DD-RSH-CAM gives PbCsCl3 (R-3c, no. 167) (in the CsPbBr3 lattice) a calculated minimum direct band gap of 4.360 eV.
SCAN+rVV10 predicts that Sc2Ba2O5 (P4/mmm, no. 123) (in the Ba2In2O5 lattice) has a calculated minimum direct band gap of 1.797 eV.
HSE06 predicts that Sn3TeSe5 (R3, no. 146) (+1.5% isotropic strain within the (0001) plane) has a calculated minimum direct band gap of 1.104 eV.
PBEsol gives Al2Li2SeS3 (C2, no. 5) a calculated minimum direct band gap of 3.201 eV.
HSE06 gives ZnCd6S2Se5 (R3m, no. 160) a calculated minimum direct band gap of 1.589 eV and a hole eff. mass (directional harmonic avg.) of 0.331 m₀.
HISS+SOC gives In2LuKBr6 (R3, no. 146) a calculated minimum direct band gap of 4.620 eV.
HSE06 gives Y2GeS (I-42d, no. 122) a calculated minimum direct band gap of 0.892 eV and a hole eff. mass (directional harmonic avg.) of 0.900 m₀.
M11 predicts that BiAgCs2Br6 double perovskite (+1.5% isotropic strain within the (001) plane) has a calculated minimum direct band gap of 7.846 eV. Measurements on BiAgCs2Br6 (Fm-3m) find a smallest direct gap of 2.5 eV (film, optical absorption).
DD-RSH-CAM predicts that ordered Mg0.5Hg0.5O (R-3m, no. 166) (+2% [1-100] uniaxial strain) has a calculated minimum direct band gap of 4.639 eV.
r2SCAN predicts that chalcopyrite AgInS2 (I-42d) (+2% uniaxial strain along [100]) has a calculated minimum direct band gap of 0.815 eV. When unstrained AgInS2 (chalcopyrite, I-42d) is measured, the band gap is 1.9 eV.
LDA predicts that ordered In0.75Al0.25P (I-42m, no. 121) (-2.4% isotropic strain within the (100) plane) has a calculated minimum direct band gap of 1.035 eV. As measured, In0.75Al0.25P (alloy, P63mc) has a band gap of 2.05 eV (nanostructure, 300 K, cathodoluminescence).
HSE06 predicts that HgCu2GeTe2SSe (Cm, no. 8) (+2.4% [001] uniaxial strain, lateral dimensions fixed) (remark: doubtful) has a calculated minimum direct band gap of 0.520 eV.
B3PW91 gives ordered SrS0.25Se0.75 (Cmmm, no. 65) a calculated minimum direct band gap of 3.554 eV.
r2SCAN0 gives Zn3S2Se (I-4m2, no. 119) (-1.5% isotropic strain within the (100) plane) a calculated minimum direct band gap of 3.956 eV.
GW (G₀W₀@PBE) predicts that Sn2HfS5Se (Cm, no. 8) (-4.5% [001] uniaxial strain, lateral dimensions fixed) has a calculated minimum direct band gap of 1.670 eV.
LDA gives NbTlNa2O4 (I-42m, no. 121) a calculated minimum direct band gap of 3.466 eV.
DD-r2SCANH+SOC predicts that Sr3Ca3PbS8 (R-3m) has a calculated minimum direct band gap of 1.598 eV.
HSE06 gives Al2Ag2Se3Te (C2, no. 5) a calculated minimum direct band gap of 2.171 eV.
DD-RSH-CAM predicts that MgGeTeO6 (P312, no. 149) has a calculated minimum direct band gap of 6.790 eV.
HISS+SOC predicts that CaCsRbH4 (I4mm, no. 107) has a calculated minimum direct band gap of 4.664 eV.
GW (G₀W₀@HSE06) predicts that Ag2Bi2S3Se (C2) has a calculated minimum direct band gap of 1.244 eV.
HISS+SOC gives CuK4CsO2S (P4/mmm, no. 123) (in the RbK4CuO2S lattice) a calculated minimum direct band gap of 3.349 eV.
PBEsol gives TiSi3C4 (P-4m2) (at 8 GPa) a calculated minimum direct band gap of 1.239 eV.
r2SCAN gives antiperovskite Mg3NAs (Pm-3m, no. 221) a calculated minimum direct band gap of 2.064 eV.
vdW-DF gives CdNaP (P6_3/mmc, no. 194) a calculated minimum direct band gap of 0.172 eV.
PBEsol gives chalcopyrite MgSiP2 (I-42d, no. 122) (-2.25% [001] uniaxial strain) a calculated minimum direct band gap of 1.025 eV. As measured, unstrained MgSiP2 (chalcopyrite, I-42d) has a band gap of 2.34 eV (UV-vis-NIR transmittance).
HISS+SOC gives Sn5SrTe6 (C2/m, no. 12) a calculated minimum direct band gap of 0.606 eV.
HSE06 gives rhombohedral Al4C3 (+1% isotropic strain within the (10-10) plane) a calculated minimum direct band gap of 2.900 eV.
HSE06 predicts that Lu2CdSiO6 (R-3, no. 148) has a calculated minimum direct band gap of 5.372 eV.
HSE06 predicts that ZnSrO2 (R-3m, no. 166) (at a pressure of 6 GPa) has a calculated minimum direct band gap of 4.663 eV. Experimentally, ZnSrO2 (Pnma) has a band gap of 3.95 eV (nanostructure, optical absorption edge).
HSE06 gives Pb4SSe2Te (R3m, no. 160) (at a pressure of 6 GPa) a calculated minimum direct band gap of 0.532 eV.
GW (G₀W₀@HSE06) gives TiCaO3 (R3c, no. 161) a calculated minimum direct band gap of 5.090 eV. In the lab, TiCaO3 (orthorhombic perovskite, Pnma) shows a smallest direct gap of 3.5 eV (Gamma-Gamma, approximate).